Computed values

## Ga3As2Sb (space group P3m1), +1% biaxial strain in the (0001) plane
DFT (PBE) results
strain-induced change in total energy: 1.704 meV atom⁻¹
mean in-plane stress (negative in compression): 1.153 GPa

## moissanite-6H (silicon carbide)
non-SCC DFTB (tight binding) results
ΔE (vs. R3m phase): -0.32 meV atom⁻¹

## trigonal CuP2SbSe6 (space group P-31c, #163)
PBE+D3(BJ) results
remark: doubtful
hole eff. mass (directional harmonic avg.): 0.402 mₑ

## Sb2TaNbTe8, free-standing 2D crystal
PET-MAD-S 1.6 (machine-learned potential) results
heat of formation: -0.1 eV per atom

## Ba2AlNbO6 (space group Fm-3m)
DFT (PBE) results
polycrystalline shear modulus in the Voigt-Reuss-Hill approximation: 92.61 GPa
isotropic Young's modulus in the Voigt–Reuss–Hill (VRH) scheme: 232.2 GPa
Poisson's ratio (Voigt–Reuss–Hill average): 0.254
polycrystalline longitudinal sound velocity: 6.704 km/s
aggregate shear-wave velocity VS: 3.850 km/s

## HfGeO4 (space group C2/m)
SevenNet-0 (machine-learned potential) results
cell volume per atom: 13 Å^3/atom
measured: HfGeO4 (I41/a): volume 10.34 Å³/atom (diffraction)

## rock-salt manganese telluride
r2SCAN meta-GGA results
remark: not the ground state
cell volume per atom: 25 Å^3/atom
measured: volume 26.73 Å³/atom (diffraction)

## face-centered cubic cobalt
PET-OMat-S (machine-learned potential) results
cell volume per atom: 11 Å^3/atom
measured: volume 11.17 Å³/atom (diffraction)

## rhombohedral GaV3O6 (space group R3, #146)
MACE-MPA-0 (machine-learned potential) results
remark: doubtful; without LO-TO splitting
top zone-centre optical mode: 725 cm-1

## orthorhombic germanium (Ge) (space group Cmcm, #63)
DFT-LDA results
lowest zone-center optical phonon frequency (negative if imaginary): 31.60 cm-1

## A-type yttrium oxide (space group P-3m1, #164)
rSCAN results
conduction-band effective mass: 0.79 mₑ

## trigonal Fe8CrW3 (space group P3m1, #156)
SevenNet-0 (machine-learned potential) results
elastic constant C44: 63.39 GPa

## trigonal Fe2Mn (space group P-3m1, #164), -3% biaxial strain in the (0001) plane
DFT (PBE) results
computed energy band gap: 0.0 eV

## tetragonal bismuth niobate (BiNbO4) (space group P-4m2, #115)
r2SCAN meta-GGA results
heat of formation: -2.0 eV per atom

## orthorhombic gallium niobate (GaNbO4) (space group Pmc2_1, #26)
DFT (PBE) results
remark: doubtful
conduction-band effective mass: 2.33 mₑ

## monoclinic Sb2AsPF (space group C2/m, #12), +1% biaxial strain in the (001) plane
PBE+D3(BJ) results
unit-cell parameter a: 11.00 angstrom
b lattice parameter: 3.957 angstrom
unit-cell parameter c: 11.22 angstrom
crystal density: 5.569 g/cm³
⟨dNN⟩: 2.378 angstrom
minimum distance from As to its nearest neighbors: 2.477 angstrom

## monoclinic BiTa3N4O4 (space group Cm, #8)
CHGNet 0.3.0 (machine-learned potential) results
cell volume per atom: 15 Å^3/atom

## cubic Zr3Mg (space group Pm-3m, #221)
DFT (PBEsol) results
compression modulus: 86 GPa

## trigonal ordered WS1.5Se0.5 (space group P3m1, #156)
DFT-LDA results
computed smallest direct gap: 1.170 eV

## tetragonal ZrHfSiGeO8 (space group I-4m2, #119), +3% uniaxial strain along [110]
DFT (PBE) results
strain-induced change in total energy: 4.462 meV atom⁻¹
longitudinal stress in uniaxial tension (+) or compression (−): 4.334 GPa

## orthorhombic GaBAsSb (space group Pmm2, #25), +3% uniaxial strain along [100], other dimensions held
DFT (PBE) results
remark: doubtful
near-Fermi-level density of states (DOS, window half-width ≈ 0.2 eV): 0.054 states/eV per atom

## orthorhombic PbCs2O3 (space group Cmcm, #63)
DFT (PBEsol) results
unit-cell parameter a: 11.26 angstrom
b lattice parameter: 7.745 angstrom
unit-cell parameter c: 6.072 angstrom
crystal density: 6.534 g/cm³
⟨dNN⟩: 2.380 angstrom

## orthorhombic K2GeAs2 (space group Ibam, #72)
DFT (PBE) results
conduction-band effective mass: 1.11 mₑ

## hexagonal Pd6GeSi2 (space group P-6, #174)
DFT (PBEsol) results
cell volume per atom: 14 Å^3/atom

## CrSBr (space group Pmmn), spins ferromagnetic
PBE0 results
computed energy band gap: 2.5 eV
measured: CrSBr (Pmmn): band gap 1.5 eV (single crystal, direct, approximate value)

## rhombohedral Sb2STe2 (space group R3m, #160)
GW (G0W0@PBE) results
computed smallest direct gap: 0.580 eV

## rhombohedral GaInO3 (space group R-3, #148), -2.4% uniaxial strain along [1-100], other dimensions held
DFT (PBE) results
remark: doubtful
hole eff. mass (directional harmonic avg.): 1.473 mₑ
longitudinal stress in uniaxial tension (+) or compression (−): -7.778 GPa

## hexagonal close-packed yttrium
DFT-LDA results
near-Fermi-level density of states (DOS, window half-width ≈ 0.2 eV): 1.900 states/eV per atom
mean magnitude of the group velocity on the Fermi surface: 2.612 10⁵ m/s

## trigonal FeCo (space group P-3m1, #164), -1.5% biaxial strain in the (10-10) plane, other dimensions held
EAM (force field) results
strain-induced change in total energy: 5.366 meV atom⁻¹
mean in-plane stress (negative in compression): -5.363 GPa

## monoclinic ordered Ga0.5In0.5Sb (space group C2/m, #12)
r2SCAN meta-GGA results
heat of formation: 0.0 eV per atom

## cubic perovskite NiLaO3, at 3 GPa
WC results
remark: doubtful
near-Fermi-level density of states (DOS, window half-width ≈ 0.2 eV): 0.253 states/eV per atom

## cubic In2CuO4 (space group Fd-3m, #227)
MACE-MPA-0 (machine-learned potential) results
polycrystalline longitudinal sound velocity: 5.075 km/s
aggregate shear-wave velocity VS: 2.534 km/s
elastic-constant Debye temperature TD: 358.1 K